DFT-PBEsol gives Y4Ir3Au (P4/mmm) (+3% uniaxial strain along [100], other dimensions held) (remark: doubtful) an average DOS within approximately ±0.2 eV of the Fermi level of 0.476 states/eV per atom.
DFT (r2SCAN) predicts that CuInSTe (R3m) has an average DOS within approximately ±0.2 eV of the Fermi level of 0.234 states/eV per atom, a GH of 17.51 GPa, a Hill-averaged Young's modulus of 47.71 GPa, a second-order elastic constant C11 of 83.84 GPa, a second-order elastic constant C12 of 52.31 GPa and a second-order elastic constant C13 of 37.50 GPa.
DFT-PBEsol predicts that Au3Cu (Pmmn) (biaxially strained by +1.6% in the (001) plane) has an average DOS within approximately ±0.2 eV of the Fermi level of 0.320 states/eV per atom, an E_strained − E_unstrained of 4.536 meV/atom and an average in-plane normal stress (+ tensile, − compressive) of 2.294 GPa.
DFT (LDA) gives cubic perovskite SrNbO3 (Pm-3m) (biaxially strained by +1.6% in the (111) plane) an average DOS within approximately ±0.2 eV of the Fermi level of 0.245 states/eV per atom.
vdW-DF2 predicts that Sn3Se2Te4 (P-6m2) has an average DOS within approximately ±0.2 eV of the Fermi level of 0.510 states/eV per atom.
Measurements on unstrained TiCo2Sn (Fm-3m) find an ordered moment of 1.03 μB (for Co, Moment per Co). DFT-PBEsol gives TiCo2Sn (P4/mmm) (biaxially strained by +0.5% in the (001) plane) an average DOS within approximately ±0.2 eV of the Fermi level of 0.760 states/eV per atom, a ⟨vF⟩ of 1.950 10⁵ m/s, a spin polarization near EF of -29.92 %, a maximum site-projected spin moment of 0.753 μ_B, an E_strained − E_unstrained of 0.678 meV/atom and an average in-plane normal stress (+ tensile, − compressive) of 1.493 GPa.
As measured, unstrained NbCo2Al (Fm-3m) has an ordered moment of 0.67 μB (for Co). DFT-PBEsol gives L21 NbCo2Al (ε_[001] = -0.5%, uniaxial) an average DOS within approximately ±0.2 eV of the Fermi level of 0.395 states/eV per atom, a ⟨vF⟩ of 2.896 10⁵ m/s, a spin polarization near EF of 38.79 %, a maximum site-projected spin moment of 1.028 μ_B, an E_strained − E_unstrained of 0.216 meV/atom and a stress along the uniaxial loading direction (positive for tension) of -1.002 GPa.
DFT (r2SCAN) predicts that Sn4CSi3 (Amm2) (biaxially strained by -1% in the (001) plane) has an average DOS within approximately ±0.2 eV of the Fermi level of 0.074 states/eV per atom, an E_strained − E_unstrained of 1.839 meV/atom and an average in-plane normal stress (+ tensile, − compressive) of -1.185 GPa.
DFT (r2SCAN) gives CsCl-type lead selenide (remark: doubtful) an average DOS within approximately ±0.2 eV of the Fermi level of 0.334 states/eV per atom.
AM05 gives MgZnMo2P4 (P-3m1) an average DOS within approximately ±0.2 eV of the Fermi level of 0.226 states/eV per atom.
PBEsol+SOC predicts that LuPd2Sb (Fm-3m) has an average DOS within approximately ±0.2 eV of the Fermi level of 0.282 states/eV per atom and a ⟨vF⟩ of 5.422 10⁵ m/s.
HISS predicts that scandium digermanide (Cmcm) (biaxially strained by -1.6% in the (001) plane) has an average DOS within approximately ±0.2 eV of the Fermi level of 0.280 states/eV per atom, an E_strained − E_unstrained of 4.992 meV/atom and an average in-plane normal stress (+ tensile, − compressive) of -2.942 GPa.
BLYP predicts that TiIrCoCu (Pmmm) has an average DOS within approximately ±0.2 eV of the Fermi level of 0.704 states/eV per atom, a ⟨vF⟩ of 2.577 10⁵ m/s, a spin polarization near EF of -69.43 % and a maximum site-projected spin moment of 0.701 μ_B.
DFT-PBEsol gives Au8Ag (I4/mmm) an average DOS within approximately ±0.2 eV of the Fermi level of 0.285 states/eV per atom.
hybrid DFT (HSE06) predicts that BaCaMn4As4 (Pm) (remark: not the ground state) has an average DOS within approximately ±0.2 eV of the Fermi level of 0.318 states/eV per atom, a spin polarization near EF of 6.30 % and a maximum site-projected spin moment of 4.080 μ_B.
DFT (r2SCAN) gives Cd4SnSe5 (R-3m) (remark: doubtful) an average DOS within approximately ±0.2 eV of the Fermi level of 0.105 states/eV per atom.